DFT results

Q: What does r2SCAN+rVV10 give for ordered TiS₀.₅Se₁.₅ [P-1]?
A: The unit-cell edge length a is 6.571 Å, the lattice parameter b is 7.005 Å, the unit-cell parameter c is 7.009 Å, the volumetric mass density is 4.569 g cm⁻³ and the average nearest-neighbor distance ⟨dNN⟩ is 2.461 Å.

Task: estimate the DFT-PBEsol result for In₂ZnCu₂Se₄S [Cm].
Answer: unit-cell edge length a 20.94 Å, lattice parameter b 4.033 Å, unit-cell parameter c 5.662 Å, volumetric mass density 5.557 g cm⁻³, average nearest-neighbor distance ⟨dNN⟩ 2.389 Å and β (conventional cell) 105.7 deg

Q: What does DFT-HSE06 give for Cs2VI3F [Immm]?
A: The unit-cell edge length a is 4.306 Å, the lattice parameter b is 6.169 Å, the unit-cell parameter c is 19.80 Å, the volumetric mass density is 4.522 g cm⁻³, the average nearest-neighbor distance ⟨dNN⟩ is 2.952 Å and the min. V–1NN distance is 2.153 Å.

When BNbO4 (zircon type, I41/amd) is measured, the density is 5.27 g/cm³ (X-ray density).
Task: estimate the DFT-r2SCAN result for BNbO4 [F-43m].
Answer: unit-cell edge length a 7.597 Å, volumetric mass density 2.541 g cm⁻³ and average nearest-neighbor distance ⟨dNN⟩ 1.521 Å

Task: estimate the DFT-r2SCAN result for PdTe5 [P-1].
Answer: unit-cell edge length a 4.150 Å, lattice parameter b 6.801 Å, unit-cell parameter c 7.376 Å, volumetric mass density 7.029 g cm⁻³, average nearest-neighbor distance ⟨dNN⟩ 2.817 Å and average distance between Pd and its 6 nearest neighbours 2.771 Å

Q: What does DFT-HSE06 give for MoFr₂OI₅ [I4mm] (uniaxial strain ε = -4.5% along [110]) (remark: not the ground state)?
A: The unit-cell edge length a is 8.225 Å, the unit-cell parameter c is 11.98 Å, the volumetric mass density is 4.895 g cm⁻³, the average nearest-neighbor distance ⟨dNN⟩ is 2.851 Å, the min. Fr–1NN distance is 4.108 Å and the longest center-to-vertex distance in the Fr coordination polyhedron is 4.252 Å.

Task: estimate the DFT-HSE06 result for V₂TiBaO₈ [P-3m1].
Answer: unit-cell edge length a 5.492 Å, unit-cell parameter c 7.139 Å, volumetric mass density 3.696 g cm⁻³ and average nearest-neighbor distance ⟨dNN⟩ 1.798 Å

Q: What does DFT-r2SCAN give for Sc₃MgO [Pm-3m]?
A: The unit-cell edge length a is 4.479 Å, the volumetric mass density is 3.237 g cm⁻³ and the average nearest-neighbor distance ⟨dNN⟩ is 2.425 Å.

Task: estimate the DFT-r2SCAN result for ordered Ga₀.₇₅Al₀.₂₅As₀.₇₅Sb₀.₂₅ [Amm2].
Answer: unit-cell edge length a 4.093 Å, lattice parameter b 8.191 Å, unit-cell parameter c 11.58 Å, volumetric mass density 4.986 g cm⁻³ and average nearest-neighbor distance ⟨dNN⟩ 2.478 Å

Experiment gives Bi2O2Te (I4/mmm) a = 3.98, c = 12.7 Å (tetragonal layered).
Q: What does DFT-r2SCAN give for Bi2O2Te [I4/mmm]?
A: The unit-cell edge length a is 3.989 Å, the unit-cell parameter c is 12.79 Å, the volumetric mass density is 9.425 g cm⁻³, the average nearest-neighbor distance ⟨dNN⟩ is 2.561 Å, the min. Bi–1NN distance is 2.341 Å and the longest center-to-vertex distance in the Bi coordination polyhedron is 2.341 Å.

Task: estimate the DFT-HSE06 result for In₂Sc₃Y₂N₇ [R3m] ((0001) biaxial strain, ε = -4.5%).
Answer: unit-cell edge length a 3.154 Å, unit-cell parameter c 57.02 Å, volumetric mass density 6.496 g cm⁻³, average nearest-neighbor distance ⟨dNN⟩ 2.254 Å, min. Sc–1NN distance 2.212 Å and longest center-to-vertex distance in the Sc coordination polyhedron 2.240 Å

Q: What does DFT-r2SCAN give for In3PSb2 [P3m1]?
A: The unit-cell edge length a is 4.484 Å, the unit-cell parameter c is 11.01 Å, the volumetric mass density is 5.362 g cm⁻³ and the average nearest-neighbor distance ⟨dNN⟩ is 2.696 Å.